Calculated properties

formula; symmetry; case; experiment; functional; remark; calculated energy band gap [eV]
ordered Hf0.5Zr0.5SSe; C2/m, #12; isolated sheet, 1 monolayer; -; HSE06@PBE; -; 1.3
Sb3InGa2Se6Te3; -; isolated sheet; -; r2SCAN+rVV10; -; 0.4
α-tin selenide; -; isolated sheet, 3-layer; SnSe (alpha phase, Pnma): band gap = 1.4 eV (few layers, film, 6 layers, 4.2 K, scanning tunneling spectroscopy); rev-vdW-DF2; -; 0.7
AgBiSeS; P2/m, #10; -; -; PBEsol; doubtful: the gap is so narrow that the bands may be crossed or inverted; 0.1
ordered Sn0.75Ge0.25SSe; -; isolated sheet; -; PBEsol; -; 0.6
Sn3ZnO4; -; isolated sheet; -; HSE06@PBE; -; 3.5
orthorhombic molybdenum trioxide; -; isolated sheet, 2-layer; bulk MoO3 (Pnma): optical gap = 3.0 eV (optical absorption); HSE06@PBE; -; 3.3
hexagonal molybdenum ditelluride; -; isolated sheet, 2-layer; MoTe2 (2H, P63/mmc): optical gap = 0.96 eV (few layers, film, 3 layers, 8 K, FTIR transmittance); HSE06@PBE; -; 1.3
WMo3C4; Imm2; (100) surface, 7.2 Å film; -; r2SCAN+SOC; -; 0.0
MgAl5; C2/m, #12; (010) slab, 7.3 Å slab; -; PBEsol; -; 0.0
ordered Cd0.6Hg0.2Zn0.2Te; Cm, #8; (010) slab, 6.8 Å slab; -; PBE+D3(BJ); -; 1.4
AlGa5Te3Se3; -; isolated sheet; -; HSEsol; -; 2.1
tetragonal lanthanum dicarbide; -; -; band gap = 0 eV (a metal, no gap); PBE; -; 0.0
SrAgAs; P63/mmc, #194; (11-20) slab, 4.4 Å slab; -; PBE; -; 0.6
Ti2CSi; Pmn21; (100) surface, 7.5 Å film; -; PBE; -; 0.0
SnSi2Ge3; P3m1; (11-20) surface, 4.0 Å film, hydrogen-capped; -; PBEsol; -; 1.9
ordered Sc0.8Al0.2N; C2/m, #12; (100) slab, 18.0 Å slab; -; optB88-vdW; -; 0.0
SrPb; P21/m; -; -; PBEsol; -; 0.0
ordered Cd0.5Zn0.5S0.5Se0.5; P3m1, #156; (11-20) slab, 4.1 Å slab; Cd0.5Zn0.5S0.5Se0.5 (wurtzite, P63mc): band gap = 2.43 eV (film, 300 K, optical transmission); PBEsol+D3(BJ); -; 2.5
La2TeI2; R-3m, #166; isolated sheet, 1 monolayer; -; vdW-DF-cx; -; 0.0
tetragonal hafnium oxide; -; (100) slab, 14.4 Å slab; bulk HfO2 (monoclinic, P21/c): band gap = 5.7 eV; PBE; -; 3.9
Cu4TiS4; I-42m, #121; (001) slab, 5.2 Å slab; -; WC; -; 0.7
PbSnSeTe; R3m, #160; (11-20) slab, 6.7 Å slab; -; PBEsol; -; 0.5
ordered Mg0.5Zn0.5S; R3m, #160; (11-20) slab, 7.8 Å slab; -; PBE; -; 2.9